Formula; Space group; System; experiment; Method; Remark; Result
scheelite-type ScVO4; I41/a; (001) surface, 13.2 Å film; -; SevenNet-0+D3(BJ) (machine-learned potential); -; specific surface energy 0.72 J m-2
hexagonal CaMo6Te6; P-6, no. 174; neutral molybdenum self-interstitial, 26-atom cell, from the pure elements; -; DFT (PBEsol); doubtful; ΔEf 3.73 eV
cubic InCr4CoSe8; F-43m, no. 216; neutral antisite cobalt on the chromium sublattice, 28-atom cell, from the pure elements; -; N12; doubtful: it includes the strain energy of another functional's geometry; ΔEf 0.38 eV
cubic ZrV3N4; Pm-3m, no. 221; -; -; DFT (PBEsol); doubtful: the cell and its end members may not have kept one structure; mixing energy relative to ZrN and VN in the Fm-3m structure 141.9 meV/atom
MoRu2Co; P-6m2; (11-20) surface, 4.0 Å film; -; r2SCAN+rVV10; -; vacuum work function 4.17 eV
La4Pt3Zn; Pmm2; neutral Pt vacancy (site 3 of 3), 32-atom cell; -; DFT (r2SCAN); -; "avg. 1NN radial relaxation around the defect (+ outward, − inward) 0.072 Å; max. displacement of host atoms 0.125 Å"
Ag2Cu7; C2/m; (100) surface, 5.2 Å film; -; DFT (r2SCAN); -; specific surface energy 1.42 J m-2
LiFePO4; Cmcm; Cr substituting for Fe, 1 in 4; -; hybrid DFT (HSE06); doubtful; theoretical width of the largest electronic gap close to EF 3.010 eV
tetragonal Mg2Rh5B2Ge; P4/mbm, no. 127; zinc atom occupying a magnesium lattice site, 12.5% Zn; -; r2SCAN+SOC; -; DOS within ~0.4 eV of EF 0.212 states/eV per atom
HgZn2S2Se; R3m; (11-20) surface, 9.8 Å film; -; hybrid DFT (HSE06); -; theoretical band gap 2.08 eV
Rb2KCoH6; Fm-3m; (110) surface, 8.8 Å film; -; DFT (r2SCAN); -; theoretical band gap 1.51 eV
CaRhNiSi2; I-4m2; (100) surface, 7.9 Å film; -; DFT (PBEsol); -; DOS within ~0.2 eV of EF 0.688 states/eV per atom
monoclinic SrMn2F6(010) surface; C2/m, no. 12; 6.1 Å film; -; hybrid DFT (HSE06); not the ground state; specific surface energy 0.43 J m-2
LiAgF2; P4/mmm; -; -; DFT (r2SCAN); -; "ρ 4.865 g cm⁻³; average nearest-neighbor distance 2.348 Å; average distance d_avg from Li to the 6 nearest atoms 2.354 Å; average distance d_avg from Ag to the 6 nearest atoms 2.354 Å"
BaMgAu2; -; thin film exposing the (11-20) face, about 14 Å thick (on the ordered crystal's own axes); -; HSE12; -; vacuum work function 3.09 eV
W3MoSe7Te; Pm; S substituting for Se (site 5 of 7), 1 in 28; -; HSE06+D3(BJ); -; ΔE_sub -0.52 eV
tetragonal K2Cu2Si3C; I4mm, no. 107; -; -; MS2; doubtful: it includes the strain energy of another functional's geometry; mixing energy relative to KCuC2 and KCuSi2 in the P4/mmm structure 144.7 meV/atom
orthorhombic LaRh2Zn5(010) surface; Immm, no. 71; 7.5 Å film; -; DFT (r2SCAN); -; specific surface energy 1.11 J m-2
tetragonal CeSbTe(101) surface; P4/nmm, no. 129; 7.8 Å film; -; PBEsol+SOC; -; net magnetic moment μ 0.24 μ_B/atom
Ti2GaGe3; -; thin film exposing the (010) face, about 11 Å thick (on the ordered crystal's own axes); -; DFT (PBEsol); -; "cell length a 3.661 Å; cell parameter along the b axis 13.99 Å; average nearest-neighbor distance 2.583 Å; thickness between the outermost atoms 9.508 Å"
trigonal BiSb5Se3Te6; P3m1, no. 156; neutral selenium self-interstitial, 45-atom cell, from the pure elements; -; HSE06+D3(BJ); doubtful: it includes the strain energy of another functional's geometry; ΔEf 0.62 eV
Ba3FeSb2O6; P-3m1; -; -; vdW-DF; not the ground state; "DOS within ~0.4 eV of EF 0.421 states/eV per atom; spin polarisation of the electronic states near the Fermi level -46.42 %; maximum local spin moment 3.510 μB"
orthorhombic BaUO4; Pbcm, no. 57; -; a = 5.76, b = 8.14, c = 8.23 Å (on the paper's own axes); DFT (PBEsol); -; "cell length a 5.761 Å; cell parameter along the b axis 8.076 Å; cell length c 8.181 Å"
MgCd4Zn3O8; P3m1; neutral Cd interstitial, 48-atom cell, from the pure elements; -; BEEF-vdW; doubtful: it includes the strain energy of another functional's geometry; ΔEf 2.90 eV